Simulation summary

DyZrSb [I4/mmm] by r2SCAN (remark: 4f moments left out; the magnetic order is undecided) => site magnetic moment (max.) 0.23 Bohr magnetons, magnetization 0.00 T, absolute DOS spin polarization at E<sub>F</sub> 0.00 %, energetic preference for ferromagnetism over the lowest-lying alternative ordering -2 meV per magnetic atom [measured: ordered moment 4.6 μB (powder, for Dy, 2 K, neutron diffraction)]
CuHgF<sub>4</sub> [I4/mcm, #140] by r2SCAN => site magnetic moment (max.) 0.75 Bohr magnetons, magnetization 0.00 T, energetic preference for ferromagnetism over the lowest-lying alternative ordering -1 meV per magnetic atom
Nb<sub>2</sub>O<sub>2</sub>F<sub>3</sub> [C2/c, #15] by r2SCAN (remark: the magnetic order is undecided) => site magnetic moment (max.) 0.21 Bohr magnetons, magnetization 0.00 T, energetic preference for ferromagnetism over the lowest-lying alternative ordering -1 meV per magnetic atom
Sr<sub>3</sub>LaV<sub>3</sub>O<sub>10</sub> [P4/mmm, #123] by r2SCAN (remark: the magnetic order is undecided) => site magnetic moment (max.) 1.19 Bohr magnetons, magnetization 0.05 T, absolute DOS spin polarization at E<sub>F</sub> 19 %, energetic preference for ferromagnetism over the lowest-lying alternative ordering -16 meV per magnetic atom
BaNiF4 [Cmc21] by r2SCAN+U => site magnetic moment (max.) 1.73 Bohr magnetons, magnetization 0.00 T, energetic preference for ferromagnetism over the lowest-lying alternative ordering -30 meV per magnetic atom [measured: ordered moment 1.96 μB (orthorhombic, for Ni, 4.2 K)]
Y<sub>2</sub>Ge [P-62m, #189] by r2SCAN => site magnetic moment (max.) 0.49 Bohr magnetons, magnetization 0.30 T, absolute DOS spin polarization at E<sub>F</sub> 80 %, energetic preference for ferromagnetism over the lowest-lying alternative ordering 36 meV per magnetic atom
Ba<sub>3</sub>Ir<sub>2</sub>O<sub>9</sub> [R-3c, #167] by r2SCAN => site magnetic moment (max.) 0.95 Bohr magnetons, magnetization 0.00 T, energetic preference for ferromagnetism over the lowest-lying alternative ordering -80 meV per magnetic atom
Cs<sub>3</sub>RaCu<sub>4</sub>(SO<sub>4</sub>)<sub>8</sub> [P1, #1] by r2SCAN+U (remark: the magnetic order is undecided) => site magnetic moment (max.) 1.03 Bohr magnetons, magnetization 0.05 T, energetic preference for ferromagnetism over the lowest-lying alternative ordering -7 meV per magnetic atom
hcp europium [P6<sub>3</sub>/mmc, #194] by r2SCAN => site magnetic moment (max.) 7.36 Bohr magnetons, magnetization 0.00 T, absolute DOS spin polarization at E<sub>F</sub> 0.00 %, energetic preference for ferromagnetism over the lowest-lying alternative ordering -7 meV per magnetic atom [measured: Eu (phase not stated): ordered moment 5.9 μB (for Eu, 4.2 K, neutron diffraction)]
Mg<sub>2</sub>GaCr<sub>3</sub>S<sub>8</sub> [R-3m, #166] by r2SCAN => site magnetic moment (max.) 2.78 Bohr magnetons, magnetization 0.00 T, energetic preference for ferromagnetism over the lowest-lying alternative ordering -9 meV per magnetic atom
MnInAlSe<sub>4</sub> [I-4, #82] by HSEsol => site magnetic moment (max.) 4.38 Bohr magnetons, magnetization 0.00 T, energetic preference for ferromagnetism over the lowest-lying alternative ordering -4 meV per magnetic atom
Lu<sub>3</sub>In [P6<sub>3</sub>/mmc, #194] by r2SCAN (remark: the magnetic order is undecided) => site magnetic moment (max.) 0.26 Bohr magnetons, magnetization 0.14 T, absolute DOS spin polarization at E<sub>F</sub> 43 %
UNiIr [Imma, #74] by r2SCAN => site magnetic moment (max.) 1.89 Bohr magnetons, magnetization 0.45 T, absolute DOS spin polarization at E<sub>F</sub> 54 %, energetic preference for ferromagnetism over the lowest-lying alternative ordering 30 meV per magnetic atom
Ca<sub>3</sub>Mn<sub>2</sub>O<sub>7</sub> [Cmc2<sub>1</sub>, #36] by HSE06 => site magnetic moment (max.) 2.53 Bohr magnetons, magnetization 0.00 T, energetic preference for ferromagnetism over the lowest-lying alternative ordering -35 meV per magnetic atom
MnGe<sub>2</sub>Se<sub>4</sub> [C2/m, #12] by r2SCAN+rVV10 => site magnetic moment (max.) 4.32 Bohr magnetons, magnetization 0.00 T, energetic preference for ferromagnetism over the lowest-lying alternative ordering -38 meV per magnetic atom
Y4CuTe3 [Cmmm] by r2SCAN+rVV10 => site magnetic moment (max.) 0.04 Bohr magnetons, magnetization 0.02 T, absolute DOS spin polarization at E<sub>F</sub> 16 %
MnPd<sub>5</sub> [Cmmm, #65] by r2SCAN (remark: the magnetic order is undecided) => site magnetic moment (max.) 4.18 Bohr magnetons, magnetization 0.72 T, absolute DOS spin polarization at E<sub>F</sub> 27 %, energetic preference for ferromagnetism over the lowest-lying alternative ordering 3 meV per magnetic atom
Co<sub>5</sub>Ni<sub>7</sub> [Cmmm, #65] by r2SCAN => site magnetic moment (max.) 2.03 Bohr magnetons, magnetization 1.31 T, absolute DOS spin polarization at E<sub>F</sub> 67 %, energetic preference for ferromagnetism over the lowest-lying alternative ordering 82 meV per magnetic atom
MnCu<sub>47</sub>Sn<sub>16</sub> [Cm, #8] by r2SCAN (remark: the magnetic order is undecided) => site magnetic moment (max.) 3.83 Bohr magnetons, magnetization 0.05 T, absolute DOS spin polarization at E<sub>F</sub> 2 %, energetic preference for ferromagnetism over the lowest-lying alternative ordering 1 meV per magnetic atom
GdTeBr [Pmmn, #59] by r2SCAN => site magnetic moment (max.) 6.99 Bohr magnetons, magnetization 0.00 T, energetic preference for ferromagnetism over the lowest-lying alternative ordering -4 meV per magnetic atom
Hg<sub>7</sub>Cd<sub>8</sub>RuSe<sub>8</sub>S<sub>8</sub> [P1, #1] by r2SCAN+rVV10 => site magnetic moment (max.) 1.29 Bohr magnetons, magnetization 0.00 T
Ca<sub>7</sub>Ce<sub>8</sub>Re<sub>8</sub>GaH<sub>48</sub> [Imm2, #44] by r2SCAN+U (remark: the magnetic order is undecided) => site magnetic moment (max.) 1.00 Bohr magnetons, magnetization 0.10 T
MnCu5 [C2/m] by r2SCAN => site magnetic moment (max.) 3.83 Bohr magnetons, magnetization 0.67 T, absolute DOS spin polarization at E<sub>F</sub> 23 %, energetic preference for ferromagnetism over the lowest-lying alternative ordering 27 meV per magnetic atom
GdNi<sub>2</sub>Ga [Pna2<sub>1</sub>, #33] by r2SCAN (remark: the magnetic order is undecided) => site magnetic moment (max.) 7.04 Bohr magnetons, magnetization 1.31 T, absolute DOS spin polarization at E<sub>F</sub> 15 %, energetic preference for ferromagnetism over the lowest-lying alternative ordering 3 meV per magnetic atom